DFT results

HSE06 hybrid DFT run on Lu-Pd-Al compound LuPdAl (space group P-62m), (10-10) facet, 6.2 Å thick finished: calculated band gap = 0.0 eV
HSE06+D3 run on HfSn3S5Se3 (space group Pm), sheet, 1 layer finished: calculated band gap = 1.1 eV
HISS run on Co-Al-Ga compound Co6Al5Ga3 (space group Pm) finished: calculated band gap = 0.0 eV
r2SCAN meta-GGA run on ytterbium zinc arsenide (YbZn2As2) (space group P-3m1) finished: volume = 20 Å³/atom
PET-OMat-S (machine-learned potential) run on barium calcium iron nitride (BaCaFeN2) (space group C2/m) (remark: not the ground state) finished: volume = 20 Å³/atom
r2SCAN+D3(BJ)-ATM run on Ga2AlAs3 (space group P21), neutral Ga-on-Al antisite, 72-atom cell finished: calculated widest gap near the Fermi level = 1.419 eV, calculated gap between filled and empty levels = 1.419 eV
BLYP run on Pd-Au-Zn compound Pd3AuZn (space group C2/c), (001) facet, 9.0 Å thick finished: density of states within about 0.2 eV of the Fermi level = 0.430 states/eV per atom
DFT-LDA run on Cd3Zn5S6Te2 (space group P3m1), P substituting for S (site 2 of 6), 1 in 18 (remark: doubtful: it includes the strain energy of another functional's geometry) finished: substitution energy = 2.0 eV
HSE06 hybrid DFT run on Pb5S2Se3 (space group Immm), neutral lead vacancy (VPb) (next to 2 S and 4 Se), 30-atom supercell, referenced to the pure elements (remark: doubtful: it includes the strain energy of another functional's geometry) finished: formation energy = 2.7 eV
r2SCAN meta-GGA run on Hf-Zr-Nb compound HfZr3Nb, (010) thin film, slab thickness of about 14 Å, indexed in the ordered cell, Zr atoms nearest the surface replaced with Sc finished: work function = 3.7 eV
DFT-LDA run on La-Zn-Pb compound La5ZnPb3 (space group P63/mcm) (remark: doubtful: it includes the strain energy of another functional's geometry) finished: formation energy = -0.5 eV/atom
r2SCAN meta-GGA run on copper aluminum gallium telluride (Cu3Al2GaTe6) (space group P31m) finished: calculated band gap = 0.0 eV
SOGGA run on barium platinum aluminum phosphide (Ba2Pt6AlP) (space group R-3m) finished: density of states within about 0.4 eV of the Fermi level = 0.386 states/eV per atom
DFT-LDA run on Ti-Ir-Al compound TiIrAl5 (space group P4/mmm), neutral titanium-on-aluminum antisite defect (TiAl) (11-fold site), 28 atoms per supercell finished: density of states within about 0.4 eV of the Fermi level = 0.470 states/eV per atom
HSE06 hybrid DFT run on monoclinic TaBiBa2O6, oxygen-site hydrogen (HO) (4-fold site), 1 out of 18 finished: calculated widest gap near the Fermi level = 1.927 eV, calculated gap between filled and empty levels = 1.185 eV, net spin moment of the cell = 1 μB, largest spin moment on one atom = 0.186 μB [measured: TaBiBa2O6 (R-3): band gap = 3.2 eV (film, 40 nm, optical absorption)]
HSE06 hybrid DFT run on magnesium mercury selenide (MgHgSe2) (space group Pna21) finished: volume = 28 Å³/atom
HSE06 hybrid DFT run on Ni-Rh-Ag-Cu compound NiRhAgCu3 (space group I4/mmm) finished: magnetic moment = 0.1 μB/atom
GGA-PBEsol run on Co-Pt-Ni compound CoPtNi3 (space group I4mm) finished: formation energy = 0.0 eV/atom
HISS run on potassium scandium titanium oxide (KScTi2O6) (space group C2/c), (001) facet, 5.9 Å thick finished: calculated smallest direct gap = 6.058 eV
HSE06 hybrid DFT run on Hf-Mo-Fe compound Hf2MoFe3 (space group R-3m), neutral molybdenum-on-hafnium antisite defect (MoHf), 24-atom supercell, referenced to the pure elements (remark: not the ground state; doubtful: it includes the strain energy of another functional's geometry) finished: formation energy = 1.1 eV
WC run on Rb2Cs2TeSSe4 (space group Cm) (remark: doubtful: it includes the strain energy of another functional's geometry) finished: energy of mixing from Rb4TeSSe4 and Cs4TeSSe4 in the Cm structure = 3.911 meV/atom
DFT-LDA run on La-Ir-Co-Au compound La6Ir2CoAu (space group R3), iridium-site silver (AgIr) (next to 1 Au and 6 La), 1 out of 6 finished: density of states within about 0.4 eV of the Fermi level = 0.907 states/eV per atom
r2SCAN meta-GGA run on Mg-Zr-Pt-Pd compound MgZrPtPd (space group F-43m) finished: formation energy = -0.9 eV/atom
HSE06 hybrid DFT run on SnPbSSe (space group Cm), (010) facet, 6.3 Å thick finished: electron affinity = 3.8 eV
r2SCAN meta-GGA run on Ta2TlRb3S2Br10 (space group Pmm2) (remark: doubtful) finished: hole mass (harmonic mean over directions) = 1.294 m_e
GGA-PBEsol run on Sr2Au4Ga3Al (space group C222), In substituting for Au (site 3 of 3), 1 in 12 finished: substitution energy = 1.0 eV
PET-OMat-S (machine-learned potential) run on Bi2Te3, neutral Bi vacancy (6-fold site) in a sheet, 30-atom cell, Bi-rich finished: formation energy = 1.9 eV
mBJ run on BeS (space group P42/mnm) finished: onset of strong absorption (10 per μm) = 6.411 eV, reflectance at 589 nm = 13.74 %, refractive index at 589 nm = 2.178, extinction coefficient at 589 nm = 0.000, refractive index at 193 nm = 3.320, extinction coefficient at 193 nm = 0.153
r2SCAN meta-GGA run on zirconium nickel germanide (ZrNiGe) (space group Pnma), (100) facet, 9.8 Å thick finished: density of states within about 0.2 eV of the Fermi level = 0.549 states/eV per atom
HISS run on gadolinium iron boride (GdFe2B2) (space group I4/mmm) finished: magnetic moment = 1.9 μB/atom
MACE-MPA-0 (machine-learned potential) run on V2Nb5CN6 (space group P3m1) finished: elastic constant C44 = 73.66 GPa, Poisson's ratio (Hill average) = 0.336
GGA-PBEsol run on iridium bismuth telluride (IrBiTe) (space group P213), (001) facet, 6.5 Å thick finished: electron affinity = 4.3 eV